With revPBE, we obtain for MnIn2TiO6 in P-6m2, no. 187 (-2% strain applied along the [11-20] axis) a total magnetic moment per atom of 0.39 μB/atom.
Calculations on PbSiC2 in R3m (-3% biaxial strain in the (0001) plane, other dimensions held) with PBE yield a harmonic mean of the directional hole effective masses of 0.270 m0, a strain energy of 29.58 meV atom⁻¹ and a half-trace of the in-plane stress tensor (compression negative) of -11.67 GPa.
Calculations on As2AlB3N6 in P3m1, no. 156 with r2SCAN+D3(BJ) yield an electronic DOS in a window of about ±0.4 eV centered on the Fermi energy of 0.172 states/eV per atom.
With PBE, we obtain for ordered Hf0.25Zr0.75O2 in Amm2, no. 38 (-1.5% (001) biaxial strain) a volume per atom of 11.2 Å3/atom.
Calculations on TiVCo2Si2 in Pmc21, no. 26 with PBE yield an a-axis lattice constant of 3.630 Å, a unit-cell edge length b of 6.871 Å, a c-axis lattice parameter of 6.023 Å, a mass per unit volume of 6.032 g/cc, a mean NN distance of 2.359 Å and a min. Co–1NN distance of 2.241 Å.
Calculations on Pb2SnTiO6 in Pmm2, no. 25 (-0.8% (001) biaxial strain) with PBE yield an a-axis lattice constant of 3.844 Å, a unit-cell edge length b of 7.685 Å, a c-axis lattice parameter of 5.032 Å, a mass per unit volume of 7.562 g/cc, a mean NN distance of 2.039 Å and a min. Ti–1NN distance of 1.739 Å.
Calculations on LaNi4Cu in P-6m2, no. 187 (uniaxial [0001] strain of +1.5%, laterally clamped) with PBE (remark: doubtful) yield a total magnetic moment per atom of 0.10 μB/atom.
With PBE+D3(BJ), we obtain for NbSn3Te8 in P-6m2 a computed energy gap of 0.00 eV.
Calculations on MnMoSi2 in P21 (on the lattice of MnMoGe2) with revPBE yield a total magnetic moment per atom of 0.63 μB/atom.
Calculations on K2BiCPO7 in P21/m, no. 11 (uniaxial [100] strain of +4.5%, laterally clamped) with optB88-vdW yield a computed energy gap of 3.93 eV.
With HSE06@PBE, we obtain for InGa3Se4 in Cm (+1.6% biaxial strain in the (100) plane, other dimensions held) a computed minimum direct energy gap of 1.090 eV.
With vdW-DF, we obtain for TiReSe3Te in P3m1 (at 6 GPa) a volume per atom of 22.4 Å3/atom.
With PBE, we obtain for ordered Sn0.5Ge0.25Si0.25 in C2/m, no. 12 (+4.5% (100) biaxial strain) a strain energy of 37.57 meV atom⁻¹ and a half-trace of the in-plane stress tensor (compression negative) of 4.311 GPa.
Calculations on HfSi2CGe2 in P3m1, no. 156 with revPBE yield a volume per atom of 20.0 Å3/atom.
With PBE, we obtain for Pb3S2Se in P-3m1 a C33 of 77.64 GPa, a C44 of 43.87 GPa, a Poisson's ratio (Voigt–Reuss–Hill average) of 0.260, a polycrystalline longitudinal sound velocity of 3.509 km/s, a polycrystalline shear wave velocity of 1.999 km/s and a θ_D from elastic constants of 216.5 K.
With MACE-MPA-0+D3(BJ) (machine-learned potential), we obtain for ZrSi3O8 in P3m1, no. 156 a volume per atom of 20.1 Å3/atom.
With PET-OMat-S (machine-learned potential), we obtain for magnesium peroxide in P42/mnm, no. 136 an E − E(R-3m) of 566.8 meV atom⁻¹.
With r2SCAN+rVV10, we obtain for ordered BiTe0.5Se0.5 in P3m1, no. 156 a volume per atom of 32.4 Å3/atom.
Experimentally, Sn (white, I41/amd) has a Debye temperature of 195 K. With LDA+SOC, we obtain for bct Sn in I4/mmm a θ_D from elastic constants of 145.7 K.
With PBEsol, we obtain for Ti2N2S in Cmc21, no. 36 a mass per unit volume of 2.931 g/cc, a mean NN distance of 1.969 Å, an a-axis lattice constant of 11.29 Å, a unit-cell edge length b of 5.902 Å, a c-axis lattice parameter of 5.298 Å and a mean S-site bond distance (CN = 2) of 2.280 Å.
Calculations on Y2InGaO6 in P-6m2, no. 187 (+1% (10-10) biaxial strain) with SevenNet-0 (machine-learned potential) yield a volume per atom of 13.9 Å3/atom.
With LDA, we obtain for CaCdO2 in P4/mmm, no. 123 (+3.6% (001) biaxial strain) a lowest Γ-point phonon frequency excluding acoustic modes (imaginary reported as negative) of 116.4 cm⁻¹.
With PET-MAD-S 1.6 (machine-learned potential), we obtain for TiTa2Si6 in C222, no. 21 (-1% strain applied along the [010] axis) a strain energy of 1.359 meV atom⁻¹ and a σ (uniaxial, tension positive) of -3.072 GPa.
With PBE+U, we obtain for KNa3NiO3 in Cc a volume per atom of 16.2 Å3/atom.
Calculations on ordered AlP0.5Sb0.5 in P3m1, no. 156 (with the lattice vectors of Ga2PSb) with HSEsol yield a computed energy gap of 0.95 eV.
Calculations on AlIn2Ga3N6 in Cm, no. 8 with PW91 yield a computed minimum direct energy gap of 0.997 eV.
Calculations on a two-dimensional crystal of tin disulfide (uniaxial Δa/a_0 = +1.6%, with a the shortest lattice vector) with PET-OMat-S (machine-learned potential) yield a strain energy of 1.872 meV atom⁻¹ and a uniaxial stress as force per unit width (positive for tension) of 0.945 N/m.
Calculations on In2AlAs3 in P3m1, no. 156 with MACE-MPA-0 (machine-learned potential) yield a C44 of 19.69 GPa, a Poisson's ratio (Voigt–Reuss–Hill average) of 0.320, an empirical Vickers hardness estimate of 3.470 GPa, a polycrystalline longitudinal sound velocity of 4.229 km/s, a polycrystalline shear wave velocity of 2.174 km/s and a θ_D from elastic constants of 240.4 K.
Calculations on Pb2Sn2TeSSe2 in P4/mmm, no. 123 (+0.75% (100) biaxial strain) with r2SCAN yield a volume per atom of 29.4 Å3/atom.
As measured, Pb2ScNbO6 (alloy, Pm-3m) has a band gap of 3.2 eV (optical absorption edge). With RPBE, we obtain for lead scandium niobate in P4/mmm, no. 123 a computed energy gap of 1.43 eV.
With WC, we obtain for tulameenite (FePt2Cu) (remark: not the ground state) a computed energy gap of 0.00 eV.
With PBEsol, we obtain for ordered Sn0.5Si0.5O2 in P2, no. 3 (+1.6% (100) biaxial strain) an a-axis lattice constant of 5.679 Å, a unit-cell edge length b of 5.361 Å, a c-axis lattice parameter of 8.530 Å, a mass per unit volume of 4.091 g/cc, a mean NN distance of 1.726 Å and a min. Si–1NN distance of 1.637 Å.